First-principles data

| compound | space group | case | measured | method | remark | result |
|---|---|---|---|---|---|---|
| beta-Ti3Au | Pm-3n | Mn substituting for Ti, 1 in 24 | - | HISS | doubtful: the cells may be in different spin or electronic states, so their differences needn't come from the stated change | near-Fermi-level density of states (DOS, window half-width ≈ 0.4 eV) 0.360 states/eV per atom |
| Y5Sb3 | P6_3/mcm, No. 193 | neutral vacancy on the Sb sublattice, supercell of 32 atoms | - | SOGGA11 | - | near-Fermi-level density of states (DOS, window half-width ≈ 0.4 eV) 0.892 states/eV per atom |
| Rh8W (110) | I4/mmm, No. 139 | slab thickness = 11.4 Å | - | GAM | doubtful: it includes the strain energy of another functional's geometry | surface energy 2.2 J m⁻² |
| LaZr7Si4 | Imma | far pair | - | rev-vdW-DF2 | - | near-Fermi-level density of states (DOS, window half-width ≈ 0.4 eV) 0.756 states/eV per atom |
| CuAg4 | Cmcm, No. 63 | - | - | HSE06 hybrid DFT | - | calculated band gap 0.0 eV |
| Sc2SiTe (10-10) | R-3m, No. 166 | slab thickness = 3.4 Å | - | DFT-LDA | doubtful: it includes the strain energy of another functional's geometry | surface energy 1.4 J m⁻² |
| fluorite-type americium dioxide | - | P incorporated on the O sublattice, 1 out of 16 | - | MS-PBEl | - | net spin magnetisation per cell 39 μ_B; maximum local spin moment 5.346 μ_B |
| Bi2Zn2Ba | P-3m1, No. 164 | In incorporated on the Zn sublattice, 1 out of 12 | - | HSE06 hybrid DFT | - | near-Fermi-level density of states (DOS, window half-width ≈ 0.4 eV) 0.138 states/eV per atom |
| 3R-copper gallium oxide | - | - | band gap = 2.55 eV (powder, optical absorption) | evGW@r²SCAN | - | calculated largest gap near EF 2.754 eV; calculated gap between the highest occupied and lowest unoccupied levels 2.754 eV |
| VSe2 | - | sheet | - | HISS | - | ionization energy 6.7 eV |
| In3Zr5 (110) | Fmmm, No. 69 | slab thickness = 12.7 Å | - | r2SCAN meta-GGA | - | work function φ 4.1 eV |
| Al2Ga2AsSb3 (010) | Cm, No. 8 | slab thickness = 8.5 Å | - | r2SCAN meta-GGA | - | electron affinity 4.0 eV |